Computed values

Calculations on CdMg2ZnO4 (space group Amm2) with MACE-MPA-0 (machine-learned potential) yield a volume of 14.0 Å³/atom.
Calculations on Pb2TiSnO6 (space group I4mm) with vdW-DF yield a volume of 15.6 Å³/atom.
Calculations on NiSb2 (space group Pnnm) with r²SCAN yield a volume of 21.1 Å³/atom. Measurements on NiSb2 (Pnnm) find a volume of 20.95 Å³/atom (diffraction).
With GGA-PBEsol, we obtain for CsCNO (space group Pnma) a volume of 23.4 Å³/atom.
Calculations on CeTe3 (cerium tritelluride) (space group Cmcm) with PBE+D3(BJ) yield a volume of 29.6 Å³/atom. In the lab, CeTe3 (Ama2) shows a volume of 31.13 Å³/atom (diffraction).
Calculations on ScGaN2 (space group P3m1) with PET-OMAD-S (machine-learned potential) yield a volume of 12.7 Å³/atom.
With GGA-PBE, we obtain for CsK2ScV2O8 (space group P-3m1) a volume of 16.7 Å³/atom.
Calculations on Ca3P2O8 (space group R-3m) with MACE-MPA-0 (machine-learned potential) yield a volume of 11.9 Å³/atom. In experiments on Ca3P2O8 (R-3m), the volume is 11.42 Å³/atom (diffraction).
Calculations on Ba4SrCdO6 (space group Pmmm) with GGA-PBEsol yield a volume of 18.6 Å³/atom.
With PET-OMAD-S (machine-learned potential), we obtain for Mg2Zn4SSe5 (space group P3m1) a volume of 23.0 Å³/atom.
Calculations on defect stannite zinc indium selenide with r²SCAN yield a volume of 27.6 Å³/atom. Experimentally, ZnIn2Se4 (I-4) has a volume of 26.60 Å³/atom (diffraction).
With MACE-MPA-0 (machine-learned potential), we obtain for Ni3AgZn4 (space group Cmmm) a volume of 13.1 Å³/atom.
With EAM (force field), we obtain for WCu5 (space group P6322) a volume of 12.5 Å³/atom.
Calculations on ReCoP (space group Pnma) with GGA-PBEsol yield a volume of 11.6 Å³/atom.
Calculations on Fe2CoNi (space group Pmmm) with EAM (force field) yield a volume of 11.4 Å³/atom.
Calculations on YGaO3 (space group R-3c) with GGA-PBEsol yield a volume of 10.9 Å³/atom.
With PET-MAD-S 1.6 (machine-learned potential), we obtain for α-plumbous fluoride a volume of 16.1 Å³/atom. In experiments on PbF2 (Pnma), the volume is 15.91 Å³/atom (diffraction).
Calculations on HfTiNb2Ge8 (space group C222) with GGA-PBEsol yield a volume of 16.3 Å³/atom.
With LDA, we obtain for Si2GeC (space group P-4m2) a volume of 14.5 Å³/atom.
With GGA-PBEsol, we obtain for InGa3Sb4 (space group P-43m) a volume of 30.1 Å³/atom.
Calculations on In4GaSb5 (space group Imm2) with PET-MAD-S 1.6 (machine-learned potential) yield a volume of 33.7 Å³/atom.
With PET-OMat-S (machine-learned potential), we obtain for ZrTiN (space group Pmn21) a volume of 14.3 Å³/atom.
Calculations on LaY5Ta2O14 (space group C2/m) with MACE-MPA-0 (machine-learned potential) yield a volume of 13.8 Å³/atom.
With GGA-PBEsol, we obtain for ZrTiSi4 (space group Amm2) a volume of 15.2 Å³/atom.